First-principles data

U3RuRh2Sn3 (space group P-6), under biaxial strain of +1% in the (0001) plane; PBEsol+SOC; density of electronic states g(E) within roughly 0.2 eV on either side of the Fermi level: 1.696 states/eV per atom; largest atomic spin magnetic moment: 1.555 μB; maximum absolute m_orb over all atomic sites: 2.263 μB
PdNi2AuIn2 (space group Cmmm); OFR2; density of electronic states g(E) within roughly 0.2 eV on either side of the Fermi level: 0.621 states/eV per atom
CrRuGa (space group P3m1); rMGGAC (remark: doubtful); density of electronic states g(E) within roughly 0.2 eV on either side of the Fermi level: 0.670 states/eV per atom; spin polarization P close to the Fermi level: -53.50 %; largest atomic spin magnetic moment: 3.330 μB
CoPt (space group P-3m1), under biaxial strain of -0.5% in the (0001) plane; DFT-LDA; density of electronic states g(E) within roughly 0.2 eV on either side of the Fermi level: 0.727 states/eV per atom; mean Fermi speed: 4.851 10⁵ m/s; spin polarization P close to the Fermi level: -42.16 %; largest atomic spin magnetic moment: 1.819 μB; μ_orb of the most magnetic element: 0.097 μB; vs measured: CoPt (P4/mmm): ordered moment 1.7 μB (for Co, on a powder)
Sc4Pt2AuNi (space group R-3m), external pressure of 8 GPa; mBEEF; density of electronic states g(E) within roughly 0.2 eV on either side of the Fermi level: 0.569 states/eV per atom
AlB2-type molybdenum diboride; WC; density of electronic states g(E) within roughly 0.2 eV on either side of the Fermi level: 0.492 states/eV per atom; mean Fermi speed: 6.456 10⁵ m/s
Ti2PtAl3 (space group Cmmm); r2SCAN+rVV10; density of electronic states g(E) within roughly 0.2 eV on either side of the Fermi level: 0.614 states/eV per atom
Ag2S3 (space group R-3m); HSE06+D3(BJ); density of electronic states g(E) within roughly 0.2 eV on either side of the Fermi level: 0.282 states/eV per atom
Nb2VC (space group P63/mmc); r2SCAN meta-GGA; density of electronic states g(E) within roughly 0.2 eV on either side of the Fermi level: 0.604 states/eV per atom; spin polarization P close to the Fermi level: 30.38 %; largest atomic spin magnetic moment: 1.820 μB
ScTaCoSi2 (space group C2/m), under biaxial strain of +1% in the (010) plane; DFT (PBEsol); density of electronic states g(E) within roughly 0.2 eV on either side of the Fermi level: 0.700 states/eV per atom; energy difference ΔE with respect to the unstrained lattice: 2.512 meV atom⁻¹; mean in-plane stress σ_∥ (positive = tensile): 2.706 GPa
Sn4Zr4CN (space group C2/m); r2SCAN meta-GGA; density of electronic states g(E) within roughly 0.2 eV on either side of the Fermi level: 0.771 states/eV per atom
Pt5NiAu4 (space group P4/mmm); TASK; density of electronic states g(E) within roughly 0.2 eV on either side of the Fermi level: 0.622 states/eV per atom; spin polarization P close to the Fermi level: -24.00 %; largest atomic spin magnetic moment: 1.097 μB